SrMn2As2 (space group No. 164); DFT-PBE; unit cell dimension a 4.221 Å; lattice constant c 7.283 Å; mass density 5.132 g/cm3; average nearest-neighbor distance 2.582 Å; shortest Sr–neighbor distance in the first coordination shell 3.159 Å; distance from Sr to its farthest first-shell neighbor 3.159 Å [measured: a = 4.296, c = 7.3 Å (trigonal CaAl2Si2-type, 300 K, hexagonal setting, powder XRD Rietveld)]
Ge2Sb2SeTe4 (space group No. 8), -0.8% (001) biaxial strain; DFT-PBEsol; unit cell dimension a 13.04 Å; cell length b 5.890 Å; lattice constant c 9.350 Å; mass density 6.323 g/cm3; average nearest-neighbor distance 2.790 Å; shortest Sb–neighbor distance in the first coordination shell 2.900 Å
Ru2Ni (space group No. 194); DFT-PBEsol; unit cell dimension a 2.655 Å; lattice constant c 12.30 Å; mass density 11.54 g/cm3; average nearest-neighbor distance 2.551 Å
tin(IV) iodide (space group No. 215); r²SCAN+D3(BJ); unit cell dimension a 6.155 Å; mass density 4.461 g/cm3; average nearest-neighbor distance 2.685 Å [measured: SnI4 (cubic, Pa-3): density 4.46 g/cm³]
In3Ga5N4As4 (space group P3m1), -0.75% uniaxial strain along [1-100]; DFT-PBE; unit cell dimension a 3.734 Å; lattice constant c 25.17 Å; mass density 5.702 g/cm3; average nearest-neighbor distance 2.228 Å; shortest In–neighbor distance in the first coordination shell 2.169 Å; distance from In to its farthest first-shell neighbor 2.618 Å
TaPO5 (space group No. 15); DFT-r2SCAN; unit cell dimension a 7.450 Å; cell length b 7.379 Å; lattice constant c 7.422 Å; mass density 5.464 g/cm3; average nearest-neighbor distance 1.641 Å; cell angle beta (conventional cell) 119.6 deg
PdNiSi2 (space group No. 31), -2% (100) biaxial strain; DFT-PBE; unit cell dimension a 3.501 Å; cell length b 5.326 Å; lattice constant c 5.802 Å; mass density 6.794 g/cm3; average nearest-neighbor distance 2.349 Å; shortest Ni–neighbor distance in the first coordination shell 2.354 Å
InAlBi2 (space group R3m); DFT-PBEsol; unit cell dimension a 4.614 Å; lattice constant c 22.59 Å; mass density 6.693 g/cm3; average nearest-neighbor distance 2.786 Å; shortest In–neighbor distance in the first coordination shell 2.865 Å; distance from In to its farthest first-shell neighbor 2.899 Å
ordered Si0.5Sn0.5 (space group No. 8); DFT-r2SCAN; unit cell dimension a 13.87 Å; cell length b 4.237 Å; lattice constant c 10.40 Å; mass density 4.546 g/cm3; average nearest-neighbor distance 2.504 Å; cell angle beta (conventional cell) 118.7 deg
TiMo2Co2Si3 (space group No. 63), under 4 GPa pressure; DFT-PBE; unit cell dimension a 3.492 Å; cell length b 9.890 Å; lattice constant c 12.10 Å; mass density 7.028 g/cm3; average nearest-neighbor distance 2.335 Å; shortest Mo–neighbor distance in the first coordination shell 2.542 Å
Mn2Sb2Te5 (space group No. 164), under uniaxial strain of +1.5% in the [11-20] direction; PBE+D3(BJ); unit cell dimension a 4.146 Å; lattice constant c 16.60 Å; mass density 6.605 g/cm3; average nearest-neighbor distance 2.898 Å; shortest Te–neighbor distance in the first coordination shell 2.837 Å; distance from Te to its farthest first-shell neighbor 3.172 Å
geikielite (magnesium titanate); DFT-PBEsol; unit cell dimension a 5.050 Å; lattice constant c 13.85 Å; mass density 3.913 g/cm3; average nearest-neighbor distance 1.901 Å; shortest Ti–neighbor distance in the first coordination shell 1.865 Å; distance from Ti to its farthest first-shell neighbor 2.095 Å [measured: a = 5.056, c = 13.902 Å (geikielite, powder, 298 K, average of database entries), density 3.976 g/cm³ (geikielite, single crystal, natural mineral, may contain a little Fe, specific gravity)]
Sr2MnO3Cl (space group P4/nmm), no spin; DFT-PBEsol; unit cell dimension a 3.787 Å; lattice constant c 14.40 Å; mass density 5.046 g/cm3; average nearest-neighbor distance 2.213 Å [measured: Sr2MnO3Cl (P4/nmm): a = 3.845, c = 14.771 Å (diffraction)]
ordered Ga1.5Al0.5O3 (space group No. 8), -0.75% (010) biaxial strain; DFT-PBEsol; unit cell dimension a 12.11 Å; cell length b 3.038 Å; lattice constant c 5.724 Å; mass density 5.390 g/cm3; average nearest-neighbor distance 1.830 Å; shortest Al–neighbor distance in the first coordination shell 1.772 Å
SrPbNb2O6 (space group No. 123); DFT-PBE; unit cell dimension a 4.068 Å; lattice constant c 8.170 Å; mass density 7.083 g/cm3; average nearest-neighbor distance 2.198 Å; shortest Pb–neighbor distance in the first coordination shell 2.876 Å; distance from Pb to its farthest first-shell neighbor 2.922 Å
VNi2Pb (space group No. 225); DFT-PBE; unit cell dimension a 6.172 Å; mass density 10.61 g/cm3; average nearest-neighbor distance 2.673 Å
Lu4ScGaAl2O12 (space group No. 146); DFT-PBEsol; unit cell dimension a 5.318 Å; lattice constant c 28.01 Å; mass density 7.701 g/cm3; average nearest-neighbor distance 1.999 Å; shortest O–neighbor distance in the first coordination shell 1.937 Å; distance from O to its farthest first-shell neighbor 2.301 Å
MgSn2O5 (space group No. 63), under uniaxial strain of +1% in the [010] direction; DFT-PBEsol; unit cell dimension a 3.929 Å; cell length b 10.46 Å; lattice constant c 10.20 Å; mass density 5.416 g/cm3; average nearest-neighbor distance 2.024 Å; shortest O–neighbor distance in the first coordination shell 1.985 Å
CZTS (space group No. 82); DFT-PBE; unit cell dimension a 5.468 Å; lattice constant c 10.94 Å; mass density 4.463 g/cm3; average nearest-neighbor distance 2.343 Å [measured: a = 5.427, c = 10.84 Å (kesterite), density 4.49 g/cm³ (tetragonal, directly measured density)]
FeRhPtAl (space group Pmmm); DFT-PBEsol; unit cell dimension a 3.384 Å; cell length b 3.995 Å; lattice constant c 3.996 Å; mass density 11.70 g/cm3; average nearest-neighbor distance 2.618 Å; shortest Pt–neighbor distance in the first coordination shell 2.618 Å
CdHg2S3 (space group No. 8), -2% (100) biaxial strain; DFT-PBEsol; unit cell dimension a 7.301 Å; cell length b 12.21 Å; lattice constant c 7.043 Å; mass density 6.818 g/cm3; average nearest-neighbor distance 2.515 Å; shortest S–neighbor distance in the first coordination shell 2.511 Å
CrNi4Tl (space group P3m1); DFT-PBE; unit cell dimension a 4.831 Å; lattice constant c 7.829 Å
hcp Ir (space group P63/mmc), -3% biaxial strain in the (11-20) plane; DFT-PBE; unit cell dimension a 2.707 Å; lattice constant c 4.312 Å; mass density 22.70 g/cm3; average nearest-neighbor distance 2.663 Å; shortest Ir–neighbor distance in the first coordination shell 2.663 Å; distance from Ir to its farthest first-shell neighbor 2.826 Å [measured: unstrained Ir (fcc, Fm-3m): density 22.42 g/cm³ (293 K)]
MgNi2O4 (space group No. 141); PBE+U; unit cell dimension a 5.667 Å; lattice constant c 8.944 Å
ordered Mg0.625Hg0.375 (space group No. 193); DFT-PBE; unit cell dimension a 8.356 Å; lattice constant c 5.872 Å; mass density 6.765 g/cm3; average nearest-neighbor distance 2.865 Å; shortest Mg–neighbor distance in the first coordination shell 2.841 Å; distance from Mg to its farthest first-shell neighbor 3.708 Å [measured: a = 8.26, c = 5.93 Å (D8_8 type)]
RuPt2 (space group No. 71); DFT-PBE; unit cell dimension a 2.770 Å; cell length b 3.907 Å; lattice constant c 8.288 Å; mass density 18.19 g/cm3; average nearest-neighbor distance 2.728 Å
NbRhCoAg (space group No. 47), +3% (001) biaxial strain; DFT-r2SCAN; unit cell dimension a 3.641 Å; cell length b 4.140 Å; lattice constant c 3.924 Å; mass density 10.18 g/cm3; average nearest-neighbor distance 2.676 Å; shortest Ag–neighbor distance in the first coordination shell 2.676 Å
Li2P3 (space group No. 12); PBE+D3(BJ); unit cell dimension a 5.837 Å; cell length b 15.16 Å; lattice constant c 4.403 Å; mass density 1.982 g/cm3; average nearest-neighbor distance 2.262 Å; cell angle beta (conventional cell) 113.3 deg
RuCoSi4 (space group No. 166), under 20 GPa pressure; DFT-r2SCAN; unit cell dimension a 3.608 Å; lattice constant c 20.00 Å; mass density 6.018 g/cm3; average nearest-neighbor distance 2.239 Å; shortest Co–neighbor distance in the first coordination shell 2.189 Å; distance from Co to its farthest first-shell neighbor 2.245 Å
ScGaO3 (space group R32), -2.4% biaxial strain in the (0001) plane; DFT-PBE; unit cell dimension a 5.076 Å; lattice constant c 14.38 Å; mass density 5.051 g/cm3; average nearest-neighbor distance 1.987 Å; shortest O–neighbor distance in the first coordination shell 1.958 Å; distance from O to its farthest first-shell neighbor 2.195 Å
WMoN2 (space group P3m1); DFT-PBEsol; unit cell dimension a 2.904 Å; lattice constant c 6.311 Å; mass density 11.09 g/cm3; average nearest-neighbor distance 1.978 Å; shortest N–neighbor distance in the first coordination shell 1.968 Å; distance from N to its farthest first-shell neighbor 2.056 Å
ScGe2SbTe5 (space group No. 156), -0.75% (0001) biaxial strain; rev-vdW-DF2; unit cell dimension a 4.183 Å; lattice constant c 17.16 Å; mass density 6.067 g/cm3; average nearest-neighbor distance 2.924 Å; shortest Ge–neighbor distance in the first coordination shell 2.898 Å; distance from Ge to its farthest first-shell neighbor 3.088 Å